- zincblende GaSb, Ge_Sb, 1-in-16 replacement: DFT-PBEsol unit-cell edge length a 6.082 Å, average of the 4 shortest interatomic distances from the doping site 2.452 Å, relative change in mean atomic volume -1.592 %
- wakefieldite (YVO4): DFT-PBEsol unit-cell edge length a 7.099 Å, c-axis length 6.234 Å [measured: a = 7.12, c = 6.29 Å (zircon)]
- Mg2SSe (R3m): DFT (r2SCAN) unit-cell edge length a 4.096 Å, c-axis length 20.10 Å
- Al2PAs (P-4m2): DFT-PBE unit-cell edge length a 3.978 Å, c-axis length 11.23 Å, mass per unit volume 2.988 g/cm3, mean distance to the closest neighbouring atom 2.427 Å, minimum nearest-neighbour distance 2.404 Å
- ordered Ge0.5Si2.5N4 (#82), Al_Si (site 2 of 2), 10% Al-doped: DFT (r2SCAN) unit-cell edge length a 6.511 Å, c-axis length 6.585 Å, average of the 4 shortest interatomic distances from the doping site 1.878 Å, relative change in mean atomic volume 1.488 %
- LiInSe2 (Pna21): DFT-PBE unit-cell edge length a 7.331 Å, lattice constant b 8.552 Å, c-axis length 6.926 Å, mass per unit volume 4.278 g/cm3, mean distance to the closest neighbouring atom 2.583 Å, minimum nearest-neighbour distance 2.565 Å [measured: a = 7.204, b = 8.428, c = 6.805 Å (powder XRD, on the paper's own axes), density 4.47 g/cm³ (orthorhombic)]
- MgPt3N3F3 (Pm): DFT-PBE unit-cell edge length a 6.330 Å, lattice constant b 3.022 Å, c-axis length 7.676 Å, mass per unit volume 8.432 g/cm3, mean distance to the closest neighbouring atom 1.924 Å, β (conventional cell) 108.2 deg
- ordered Ga0.75Al0.25P0.75As0.25 (#156): DFT (r2SCAN) unit-cell edge length a 3.884 Å, c-axis length 12.80 Å
- Al2NP (#156), O_N, 1-in-9 replacement: DFT-PBEsol unit-cell edge length a 3.497 Å, c-axis length 5.707 Å, average of the 4 shortest interatomic distances from the doping site 2.175 Å, relative change in mean atomic volume 1.750 %
- hafnium tantalum niobium nitride HfTa2NbN4 (#187): DFT-PBEsol unit-cell edge length a 2.983 Å, c-axis length 11.04 Å
- ordered Ga0.875Al0.125As (#6): DFT (r2SCAN) unit-cell edge length a 6.586 Å, lattice constant b 7.995 Å, c-axis length 6.918 Å
- ordered Hf0.25Zr0.25Ti0.5O2 (#6), P_O (site 7 of 8), 1-in-16 replacement: DFT (r2SCAN) unit-cell edge length a 6.166 Å, lattice constant b 3.885 Å, c-axis length 9.107 Å, average of the 2 shortest interatomic distances from the doping site 2.492 Å, relative change in mean atomic volume -2.398 %
- β1-Ni3Si, Ag_Ni, 1-in-24 replacement: DFT-PBEsol unit-cell edge length a 3.486 Å, average of the 12 shortest interatomic distances from the doping site 2.534 Å, relative change in mean atomic volume 2.113 %
- Pd-Co-Pt-Ni compound PdCoPt3Ni3 (#115), Cu_Pt (next to 4 Ni, 4 Pd and 4 Pt), 8.33% Cu-doped: DFT-PBEsol unit-cell edge length a 3.701 Å, c-axis length 7.409 Å, average of the 12 shortest interatomic distances from the doping site 2.660 Å, relative change in mean atomic volume -0.934 %
- Ge3Si11 (#8), P_Si (site 2 of 11), 1-in-22 replacement: DFT-PBEsol unit-cell edge length a 27.53 Å, lattice constant b 3.880 Å, c-axis length 5.444 Å, average of the 4 shortest interatomic distances from the doping site 2.338 Å, relative change in mean atomic volume -0.919 %
- ordered Hg0.75Zn0.25Te (#215), Al_Hg, 16.7% Al-doped: DFT-PBEsol unit-cell edge length a 6.403 Å, average of the 4 shortest interatomic distances from the doping site 2.711 Å, relative change in mean atomic volume -0.065 %
- niobium tungsten aluminum carbide NbWAlC (#186), Pb_Al, 1-in-8 replacement: DFT (r2SCAN) unit-cell edge length a 3.075 Å, c-axis length 13.74 Å, average of the 12 shortest interatomic distances from the doping site 2.983 Å, relative change in mean atomic volume 1.851 %
- indium scandium gallium oxide In2ScGaO6 (#146): DFT-PBEsol unit-cell edge length a 5.324 Å, c-axis length 14.15 Å
- ordered In0.5Al1.5O3 (#146), Ga_Al (site 2 of 3), 1-in-12 replacement: DFT-PBE unit-cell edge length a 5.020 Å, c-axis length 13.47 Å, average of the 6 shortest interatomic distances from the doping site 2.018 Å, relative change in mean atomic volume 0.701 %
- Cs6OCl4 (R-3c), Te substituting for Cl (8-fold site), 1 in 16: DFT-PBEsol unit-cell edge length a 13.23 Å, c-axis length 16.52 Å, average of the 8 shortest interatomic distances from the doping site 3.711 Å, relative change in mean atomic volume 1.934 %
- In2GaPAs2 (#156): DFT-PBE unit-cell edge length a 4.219 Å, c-axis length 10.35 Å
- CsBe2BO3F2 (#155): DFT (r2SCAN) unit-cell edge length a 4.459 Å, c-axis length 21.36 Å [measured: a = 4.439, c = 21.125 Å (single crystal)]
- KSbS2 (#15): DFT-PBE unit-cell edge length a 8.870 Å, lattice constant b 9.474 Å, c-axis length 6.977 Å, mass per unit volume 2.995 g/cm3, mean distance to the closest neighbouring atom 2.662 Å, β (conventional cell) 121.7 deg [measured: a = 8.75, b = 8.98, c = 6.84 Å (on the paper's own axes), density 3.26 g/cm³ (monoclinic, X-ray density)]
- In2AlAs2Sb (#156), Ge_Al, 1-in-4 replacement: DFT (r2SCAN) unit-cell edge length a 4.350 Å, c-axis length 10.61 Å, average of the 4 shortest interatomic distances from the doping site 2.673 Å, relative change in mean atomic volume 0.838 %